DFT results

MoW2S5Te in P3m1, No. 156 / r2SCAN+D3(BJ) / volume: 19 Å³ per atom
indium aluminum phosphide InAl4P5 in Cm, No. 8 / SevenNet-l3i5 (machine-learned potential) / volume: 22 Å³ per atom
In6NP4As in R3, No. 146 / DFT (r2SCAN) / volume: 24 Å³ per atom
titanium tungsten nitride Ti2W2N3 in I4/mmm, No. 139 / DFT (PBEsol) / volume: 10 Å³ per atom
vanadium molybdenum oxide V2MoO8 in Cmm2, No. 35, -2% equibiaxial strain in (001) / CHGNet 0.3.0 (machine-learned potential) / volume: 14 Å³ per atom [experiment: unstrained V2MoO8 (Cmm2): volume 13.18 Å³/atom (diffraction)]
CsClF6 in R-3m, No. 166, uniaxially strained by -1% along [11-20] / SCAN+rVV10 / volume: 17 Å³ per atom
zirconium hafnium carbide ZrHf2C2 in Immm, No. 71 / DFT (PBEsol) / volume: 15 Å³ per atom
tantalum aluminum gallium boride Ta2AlGaB2 in Pm, No. 6 / MACE-MPA-0 (machine-learned potential) / volume: 13 Å³ per atom
GaAlCu2STe3 in P1, No. 1 / DFT (PBEsol) / volume: 24 Å³ per atom
ZnMgKBO3Br2 in R3, No. 146 / MS1 / volume: 23 Å³ per atom
intermetallic LiMoOsAl in F-43m, No. 216, -1.2% equibiaxial strain in (001) / hybrid DFT (HSE06) / volume: 13 Å³ per atom
intermetallic MgSnCu4 in F-43m, No. 216 / DFT (r2SCAN) / volume: 14 Å³ per atom